DFT results

[r2SCAN+rVV10] Ge4S3SeTe4 (P3m1): DOS within ~0.4 eV of EF = 0.606 states/eV per atom
[r2SCAN] Ge3 Pt2 Si3 Sr2 (C2): formation energy = -0.67 eV per atom
[PET-MAD-S 1.6+D3(BJ) (machine-learned potential)] rhombohedral MoS2: atomic volume = 17.8 Å³/atom [measured: volume = 17.61 Å³/atom (diffraction)]
[r2SCAN] Ag2Al2SSe3 (C2), +3.6% uniaxial strain along [100] (remark: without LO-TO splitting): highest Γ-point phonon frequency = 405 1/cm
[SevenNet-l3i5 (machine-learned potential)] In1 N4 Sc1 Y2 (Cmmm), uniaxial strain ε = -2% along [010]: atomic volume = 13.6 Å³/atom
[TASK] ZnIn2Se4 (R3m): electron band mass = 0.15 mₑ
[r2SCAN+rVV10] N1 O3 Y3 (R-3m): electron band mass = 0.57 mₑ
[AM05] FeRuPt4 (Cmmm): magnetization M = 0.62 μB per atom
[SOGGA11] Br4 I2 K2 Te1 (I4/m): min. optical phonon freq. at Γ (imag. as negative) = 11.83 1/cm, average high-frequency dielectric constant = 2.897, directionally averaged long-wavelength refractive index = 1.702, signed birefringence (nε − nω) = 0.116
[LDA] Li1 Na2 Sb1 Se4 (I-4) (remark: doubtful: it relaxed to a cell whose proportions differ from the given one's by over 8%): atomic volume = 25.8 Å³/atom
[rVV10] Te2 Ti3 (I4/mmm): formation energy = -0.48 eV per atom
[PET-MAD-S 1.6 (machine-learned potential)] BeZnSi2As4 (I-4): second-order elastic constant C44 = 66.38 GPa, Poisson's ratio (Voigt–Reuss–Hill average) = 0.216, vL (polycrystal) = 5.678 km s⁻¹, isotropic aggregate VS = 3.417 km s⁻¹, Debye temperature derived from elastic moduli = 412.9 K
[PBEsol] Al1 Au1 S2 (R-3m): low-frequency dielectric constant = 10.7
[HISS] PbGeSi3 (R3m): calculated band gap = 0.00 eV
[PET-OMat-S (machine-learned potential)] Al1 Sc1 Zn2 (P4/mmm): modulus of rigidity (Hill average) = 48.00 GPa, polycrystalline Young's modulus (Hill) = 119.7 GPa, second-order elastic constant C11 = 142.0 GPa, second-order elastic constant C12 = 19.85 GPa, second-order elastic constant C13 = 68.80 GPa, second-order elastic constant C33 = 112.4 GPa
[r2SCAN+rVV10] Ca1 Ir2 Y1 (P4/mmm): DOS within ~0.2 eV of EF = 0.460 states/eV per atom
[r2SCAN] CdInGaTe2S2 (P1): mh* (harmonic average over directions) = 0.322 mₑ
[rev-vdW-DF2] Al2 N2 Zr1 (C2/m): DOS within ~0.4 eV of EF = 0.248 states/eV per atom
[HSE06] Na1 P1 Se2 (R3m): calculated direct band gap = 1.443 eV, mh* (harmonic average over directions) = 0.557 mₑ
[PBEsol] Pd1 Sn3 Sr2 (Cm) (remark: without LO-TO splitting): highest Γ-point phonon frequency = 153 1/cm
[PBEsol] Co1 Ni1 Ta1 (Imma) (remark: doubtful: the cell and its end members may not have kept one structure): ΔH_mix relative to TaCo2 (Fd-3m) and TaNi2 (Fd-3m) = -7.269 meV atom⁻¹
[r2SCAN] Ca1 Ir1 N1 (P42/mmc): atomic volume = 16.0 Å³/atom
[PBEsol] Cr1 Cu1 Se2 (R3m), at a pressure of 10 GPa: atomic volume = 16.6 Å³/atom [measured: Cr1 Cu1 Se2 (R3m) at ambient pressure: volume = 18.89 Å³/atom (diffraction)]
[rMS-RPBEl] Al4 Ru2 Sc3 Ti3 (I4/mmm): DOS within ~0.4 eV of EF = 0.752 states/eV per atom
[HSE12s] Ba1 Ca3 La1 Sr1 (I4/mmm): atomic volume = 48.8 Å³/atom
[CHGNet 0.3.0+D3(BJ) (machine-learned potential)] O2 Te1 (P42/mbc) (remark: doubtful: it relaxed to a cell whose proportions differ from the given one's by over 8%): min. optical phonon freq. at Γ (imag. as negative) = -113.2 1/cm
[PET-MAD-S 1.6+D3(BJ) (machine-learned potential)] O2 Po1 (Fm-3m) (remark: without LO-TO splitting): highest Γ-point phonon frequency = 462 1/cm
[r2SCAN] Ru2Cu2Zn3Cd (Fmmm), -1% biaxial strain in the (001) plane (remark: without LO-TO splitting): highest Γ-point phonon frequency = 291 1/cm
[r2SCAN] Ag6 Au2 Cd1 Zn3 (C2/m): density = 11.14 g/cm^3, average nearest-neighbor distance ⟨dNN⟩ = 2.803 Å, a-axis lattice constant = 10.05 Å, lattice constant b = 5.692 Å, lattice parameter c = 7.032 Å, conventional-cell β = 91.59 degrees
[OFR2] fluorite-type CoSi2 (Fm-3m): atomic volume = 12.5 Å³/atom [measured: volume = 12.87 Å³/atom (diffraction)]
[r2SCAN+D3(BJ)-ATM] Ag1 Mg2 Sc3 (P4/mmm): formation energy = -0.13 eV per atom
[PBEsol] C1 La1 N2 O2 Y1 (P3m1): low-frequency dielectric constant = 12.7